First-principles data

Within MACE-MPA-0+D3(BJ) (machine-learned potential), In3GaAlAs5 [R3m, No. 160] (remark: without LO-TO splitting) is found to have a top optical phonon of 347 cm-1.
CuAu-ordered GaAlAs2 [P-4m2, No. 115] (-1.5% (001) biaxial strain) was studied in HSE06@PBE, where its calculated smallest direct gap equals 1.666 eV.
AlB2P3 [Cmcm, No. 63] (at 3 GPa) was studied in DFT-LDA, where its calculated band gap equals 0.00 eV.
Zn2InAl3O8 [Cm, No. 8] (-1.5% (010) biaxial strain) was studied in r2SCAN meta-GGA, where its calculated smallest direct gap equals 2.724 eV.
Within PBE+D3(BJ), MoReS2Se2 [P3m1, No. 156] is found to have a density of states at the Fermi level of 0.513 states/eV per atom.
Experimentally, unstrained FeB (Pnma) has a volume of 8.23 Å³/atom (300 K, diffraction). B27 FeB (-2% (001) biaxial strain) was studied in MACE-MPA-0 (machine-learned potential), where its volume equals 7.6 Å³/atom.
Within LAK, WS3 [Cmce, No. 64] (remark: doubtful: it includes the strain energy of another functional's geometry) is found to have an energy of formation of -0.42 eV/atom.
Within DFT-LDA, Pb3ZrTi2O9 [Pmm2, No. 25] (+1.5% (100) biaxial strain) is found to have a calculated band gap of 1.92 eV.
Within revPBE, a two-dimensional (2D) nanosheet of WTe2 is found to have a calculated smallest direct gap of 1.236 eV.
Within r²SCAN+D3(BJ), Se [Pmma, No. 51] (+1.5% (001) biaxial strain) is found to have a longest distance from Se to its first shell of neighbours of 2.741 Å and a strain normal to the (001) plane of -1.484 %.
DyTiSi [P4/nmm, No. 129] was studied in r2SCAN meta-GGA (remark: doubtful), where its volume equals 20.9 Å³/atom.
V4C [Pm-3m, No. 221] was studied in GGA-PBEsol, where its density of states within about 0.2 eV of the Fermi level equals 1.208 states/eV per atom.
Tm3Co3Bi4 [I-43d, No. 220] was studied in GGA-PBE, where its volume equals 22.5 Å³/atom.
InGaScAs3 [P3m1] was studied in WC (remark: doubtful: the gap is so narrow that the bands may be crossed or inverted), where its calculated smallest direct gap equals 0.162 eV.
Within RPBE, InAgO [C2/c] is found to have a density of states within about 0.4 eV of the Fermi level of 0.244 states/eV per atom.
Within PET-OMAD-S (machine-learned potential), W2MoSi6 [C222, No. 21] is found to have a lowest optical phonon at the zone centre (negative if imaginary) of 146.2 cm⁻¹.
Ba2TiPbO6 [Fm-3m] was studied in GGA-PBEsol, where its shear modulus (Hill average) equals 86.33 GPa, its Young's modulus (Hill average) equals 216.5 GPa, its elastic constant C11 equals 265.3 GPa, its elastic constant C12 equals 87.39 GPa and its elastic constant C44 equals 84.63 GPa.
ZrTiN2 [C2/m] was studied in r2SCAN meta-GGA, where its density of states within about 0.4 eV of the Fermi level equals 0.384 states/eV per atom.
CoAgNi [P3m1, No. 156] was studied in rev-vdW-DF2 (remark: doubtful), where its volume equals 13.0 Å³/atom.
BaMnPBi [I4/mmm, No. 139] was studied in PET-OMat-S (machine-learned potential), where its bulk modulus equals 25 GPa.
Experimentally, SiC (P63mc) has a formation enthalpy of -66.6 kJ/mol (4H). Within r2SCAN meta-GGA, 4H-SiC [P63mc, No. 186] is found to have an energy of formation of -0.36 eV/atom.
Measurements on unstrained Cu2GeSe3 (Cc) find a volume of 21.48 Å³/atom (293 K, diffraction). orthorhombic Cu2GeSe3 (-1.5% (001) biaxial strain) was studied in GGA-PBE, where its volume equals 22.2 Å³/atom.
Cu3BrI2 [Cm, No. 8] (Cm configuration) was studied in PBE+D3(BJ) (remark: doubtful: it includes the strain energy of another functional's geometry), where its energy relative to the Imm2 order equals 3.193 meV/atom.
LaLuAl2O6 [R3, No. 146] (+1% (0001) biaxial strain) was studied in optB88-vdW (remark: doubtful), where its hole mass (harmonic mean over directions) equals 0.996 m_e.